MnSn(BO3)2 (R-3): theory against experiment

Volume: calculated: HSE06 10.12 Å³/atom; r2SCAN+U 10.13 Å³/atom; PBE+U 10.52 Å³/atom; r2SCAN 10.09 Å³/atom; PBE 10.42 Å³/atom | measured: 10.15 Å³/atom (diffraction)
Lattice constant c: calculated: r2SCAN 15.31 Å; PBE+U 15.58 Å | measured: 15.312 Å (300 K, powder X-ray diffraction)
Density: calculated: HSE06 4.78 g/cm³; PBE 4.64 g/cm³; PBE+U 4.59 g/cm³; r2SCAN+U 4.77 g/cm³; r2SCAN 4.8 g/cm³ | measured: 4.73 g/cm³ (tusionite); 4.81 g/cm³ (tusionite); 4.78 g/cm³ (tusionite, dolomite type, calculated from cell, X-ray)